DFT results

In experiments on SnO2 (Pbcn), the band gap is 3.74 eV (film, optical transmission). DFT (r2SCAN) gives alpha-PbO2-type SnO2 (space group Pbcn, No. 60) a theoretical band gap of 2.07 eV.
r2SCAN+U+rVV10 gives TiCl3 (space group P-1) a largest atomic moment of 0.82 μB, a magnetisation of 0.00 T and a lead of parallel spins over the best other order of -3.8 meV per magnetic atom.
DFT (r2SCAN) gives Li2TlGaO4 (space group I-42m) a density of 6.15 g/cm³ and a cohesive energy of 4.15 eV/atom.
In the lab, CdTe (P63mc) shows a band gap of 1.47 eV (film, UV-Vis absorption). r2SCAN+rVV10 gives wurtzite CdTe (space group P63mc, No. 186) a theoretical band gap of 1.23 eV.
DFT (r2SCAN) gives BiUSe (space group P4/nmm) a density of 10.32 g/cm³, an energy above competing phases of -34 meV/atom, a cohesive energy of 4.50 eV/atom and a states at Fermi level of 0.40 per eV per atom.
DFT (r2SCAN) predicts that Fe2CdS4 (space group I-4, No. 82) has a density of 3.70 g/cm³ and a cohesive energy of 3.76 eV/atom.
DFT (r2SCAN) gives Ru2SiSe4 (space group Fd-3m, No. 227) an energy of formation of -0.22 eV/atom.
r2SCAN+U predicts that Au3Ni2Rb5O10 (space group P1, No. 1) has an energy of formation of -1.03 eV/atom.
r2SCAN+U predicts that FeMg3O4 (space group R-3m, No. 166) has an energy of formation of -2.63 eV/atom.
r2SCAN+U fit to orders gives Mn19PbO20 (space group I-4, No. 82) (transition: Curie) a mean-field Curie temperature by the fit to orders of 408 K and a Curie-Weiss temperature by the fit to orders of -1053 K.
r2SCAN+U+rVV10 gives Ti2O3 (space group C2/c, No. 15) a theoretical least direct gap of 1.01 eV.
DFT (r2SCAN) predicts that CoMnRhS4 (space group Imma) has a volume of 17.0 Å³/atom.
DFT (r2SCAN) predicts that RbBaGdH6 (space group P-6) has an energy of formation of -0.55 eV/atom.
DFT (r2SCAN) gives ReInSr2O6 (space group P21/c, No. 14) a net moment of 0.20 μB/atom.
DFT (r2SCAN) predicts that half-Heusler FeTaSb (space group F-43m, No. 216) has an energy of formation of -0.19 eV/atom.
optB86b-vdW gives BiPbO2F (space group P4/nmm, No. 129) an energy of formation of -1.52 eV/atom.